Simulation summary

When Al2GaP3Ge3S3 (P31m) is calculated with BEEF-vdW, the electron effective mass is 0.48 m_e.
When Ag2PdF3Br (Amm2) is calculated with DFT (PBEsol), the density ρ is 6.287 g/cm3, the average nearest-neighbor distance is 2.181 angstrom, the unit-cell edge length a is 3.555 angstrom, the cell length b is 7.032 angstrom, the cell length c is 9.699 angstrom and the mean distance between the silver site and the 6 closest atoms is 2.597 angstrom.
When Ba2TeSe2S (P1) is calculated with MACE-MPA-0 (machine-learned potential), the volume is 36 Å3/atom.
We ran HISS on SrAl2O4 (Fd-3m) and found that its theoretical energy gap is 6.0 eV. In experiments on SrAl2O4 (P21), the band gap is 6.5 eV.